Mg2ScGa3O8 (Cm), +0.75% biaxial strain in the (001) plane by MACE-MPA-0+D3(BJ) (machine-learned potential) -> strain-induced change in total energy 0.802 meV/atom, average in-plane stress (tensile positive) 1.512 GPa
half-Heusler ScPtSb (F-43m) by DFT (PBE) -> formation energy from the elements -1.2 eV/atom
C3GePb4 (P3m1) by rev-vdW-DF2 -> ρ 8.900 g cm⁻³, nearest-neighbor distance averaged over all atoms 2.373 Å, lattice constant a 3.880 Å, c lattice constant 13.42 Å, average distance from the Pb site to the atoms in its nearest-neighbour shell 2.343 Å
N5V2W3 (P-6m2), +2.4% [0001] uniaxial strain by DFT (PBE) -> lattice constant a 2.816 Å, c lattice constant 14.35 Å, ρ 12.19 g cm⁻³, nearest-neighbor distance averaged over all atoms 2.151 Å, minimum first-shell coordination distance d_min of V 2.103 Å, distance from V to its farthest first-shell neighbor 2.127 Å
ScBN2 (R3m) by DFT (PBE) -> lowest zone-center optical phonon frequency (negative if imaginary) 132.4 cm^-1, mean high-frequency relative permittivity 7.702, static refractive index n(0) averaged over directions 2.775, optical birefringence (extraordinary minus ordinary) -0.071
Cr2Mn4VW (R-3m), +2.25% biaxial (0001) strain at constant perpendicular cell length by revPBE -> density of electronic states g(E) within roughly 0.2 eV on either side of the Fermi level 1.383 states/eV per atom
AsSb3 (R-3m), under biaxial strain of -1.5% in the (0001) plane by PET-OMAD-S (machine-learned potential) (remark: without LO-TO splitting) -> highest optical phonon frequency at Γ 165 cm^-1
ordered W0.5Mo0.5O3 (P4/mmm) by WC (remark: doubtful: it includes the strain energy of another functional's geometry) -> formation energy from the elements -2.0 eV/atom
GeMoSi (I4mm), under biaxial strain of +0.8% in the (001) plane by RPBE -> V/N 15 Å^3/atom
MnTe2Zn (R3m) by MACE-MPA-0 (machine-learned potential) (remark: not the ground state) -> formation energy from the elements -0.3 eV/atom
romarchite (OSn) by PBE+D3(BJ) -> lattice constant a 3.838 Å, c lattice constant 4.748 Å, ρ 6.397 g cm⁻³, nearest-neighbor distance averaged over all atoms 2.243 Å, minimum first-shell coordination distance d_min of O 2.243 Å, distance from O to its farthest first-shell neighbor 2.243 Å [experiment: a = 3.8, c = 4.84 Å, density = 6.45 g/cm³ (given as specific gravity)]
CGeSi2 (P-6m2), under 8 GPa by DFT-LDA -> V/N 14 Å^3/atom